Calculated properties

Formula; Space group; Case; Method; Remark; Result; expt.
CaCe2B2N4; Immm; -; r²SCAN; -; "maximum local magnetic moment 0.36 μB; saturation magnetization 0.00 T; E(lowest non-FM order) − E(FM) -7 meV per magnetic atom"; -
titanium oxysulfate (TiO(SO4)); Pnma; -; r²SCAN; -; volume 14 Å³ per atom; volume 12.95 Å³/atom (298 K, diffraction)
VMo4Si3; I4/mcm; -; r²SCAN; -; "mass per unit volume 7.76 g/cc; energy relative to competing phases -25 meV per atom; cohesive energy (E_coh) 5.63 eV per atom; Fermi-level density of states 0.54 per eV per atom"; -
brannerite-type manganese metavanadate; -; -; r²SCAN+rVV10; -; "elongation of the crystal's equilibrium form 1.02; flatness of the crystal's equilibrium form 1.22; Wulff area fraction of the main facet family 27 %; average surface energy of the equilibrium crystal shape 0.877 J m⁻²; ΔEf (5 nm particle) -2.422 eV per atom"; -
B1 O28 P1 Si6 Y8; Cm; no spin; r²SCAN0; -; volume 13 Å³ per atom; -
Bi1 Te1 Ti3; P4/nmm; -; r²SCAN; -; net spin moment 0.1 μ_B/atom; -
N1 V1 Zr1; P4/nmm; compare: mixture; BEEF-vdW; -; "energy of formation ΔEf at the BEEF-vdW level -1.150 eV per atom; σ(ΔEf) over the BEEF-vdW ensemble 0.158 eV per atom; ensemble spread of the energy of decomposition into competing phases 17 meV per atom; ensemble fraction with E < E(competing-phase mixture) 98 %"; -
Cu3 Sb4 Sm3; I-43d; point defect P_{i}; r²SCAN, against HSE06's band edges; 4f levels left out; "EC − ED 0.11 eV; acceptor energy level EA measured from the top of the valence band 0.44 eV; ionization energy of the deepest defect level, measured from the nearer band edge 0.11 eV"; -
In3 Sb1 Te3; Cm; (31-1) slab; r²SCAN+rVV10; -; surface formation energy 0.4 J m⁻²; -
Ag16 Mg7 O32 Sn1; I-4; -; r²SCAN; -; volume 11 Å³ per atom; -
Cs3 F9 Fe2; P63/mmc; (0001) slab; the study of adsorption in HSE06+D4 (starting from r²SCAN's structures); -; CO adsorption energy (HSE06+D4) -0.18 eV; -
S1 Si1 Te1; P21/c; -; r²SCAN+D4; -; bulk modulus B0 13 GPa; -
Al13 Fe2; P-1; (012) slab; r²SCAN; -; surface formation energy 1.1 J m⁻²; -
C1 Ga3 N3 Si1; Pm; -; r²SCAN+rVV10; -; "m*_DOS,e 0.26 mₑ; hole density-of-states effective mass 1.14 mₑ; minimum energy separation to the next conduction band for states near the CBM 1.67 eV; minimum directional electron effective mass 0.23 mₑ; electron effective mass in the heaviest direction 0.29 mₑ; energy separation between the CBM and the opposite-spin conduction band edge 0.00 eV"; -
Ba1 N2 Zr1; P4/nmm; -; r²SCAN; -; minimum anti-site pair energy 3.01 eV; -
Cd3 S2 Se1; Fdd2; -; r²SCAN; -; bulk modulus B0 57 GPa; -
Pd4 Sc3 Si6 Y2; Immm; (013) slab; r²SCAN; -; E_vac − EF 3.4 eV; -
ordered CdTe0.75Se0.25; Pmm2; -; r²SCANh; -; "calculated min. direct gap 1.48 eV; calculated band gap including spin-orbit coupling 1.25 eV; mass per unit volume 5.67 g/cc; energy relative to competing phases 10 meV per atom"; -
Bi4 Cu3 Na1 O32 W8; P-1; (110) slab; r²SCAN; -; surface formation energy 0.6 J m⁻²; -
In3 Sb3 Tb10; P-62m; -; r²SCAN+rVV10; "4f moments left out; the magnetic order is undecided"; "maximum local magnetic moment 0.08 μB; saturation magnetization 0.02 T; magnitude of the spin polarization at the Fermi level 24 %; E(lowest non-FM order) − E(FM) 1 meV per magnetic atom"; -
Bi4 Ca1 O9; Cmc21; (310) slab; r²SCAN; may be polar; surface formation energy 0.8 J m⁻²; -
Al1 Cd1 S1 Sb1; I212121; -; HSE06; -; formation energy from the elements -0.5 eV per atom; -
Cu1 Ho1 In1; P-62m; -; r²SCAN; -; "mass per unit volume 9.28 g/cc; energy relative to competing phases -38 meV per atom; Fermi-level density of states 0.35 per eV per atom"; -
Br2 O2 Pb3; Pnma; -; HSE06; -; calculated electronic band gap 3.2 eV; -
Lu1 Rh1 Sn1; P-62m; (30-32) slab; r²SCAN; -; surface formation energy 1.3 J m⁻²; -
Mg1 O4 Te1; P2/c; -; r²SCAN; -; "modulus of rigidity 85 GPa; Young's modulus (Y) 213 GPa"; -
γ-Ni31Si12; -; point defect Cl_{i}; r²SCAN; -; "effective volume of one added chlorine atom 24.2 Å3; change in the cell's net magnetic moment due to a single chlorine interstitial 0.00 μB"; -
Ce1 Cs2 O3; Cmc21; (311) slab; r²SCAN; -; surface formation energy 0.4 J m⁻²; -
As12 Be8 Ge1 P4 Sn7; P1; -; r²SCANh; -; net spin moment 0.0 μ_B/atom; -
N4 O2 Zr9; P-3c1; neutral point defect V_{N}, N-rich; r²SCAN; -; energy of formation 3.8 eV; -
La3YO6; R-3; -; G0W0 from r²SCAN; -; offset of the lowest direct bandgap above the fundamental bandgap in one-shot GW before excitonic corrections 0.02 eV; -
Cu1 La2 Te4; P21; -; r²SCAN+rVV10; -; "mass per unit volume 6.68 g/cc; energy relative to competing phases 38 meV per atom; cohesive energy (E_coh) 4.57 eV per atom; Fermi-level density of states 0.07 per eV per atom"; Cu0.5LaTe2 (alloy, orthorhombic, Pbcm): density 6.84 g/cm³ (X-ray density)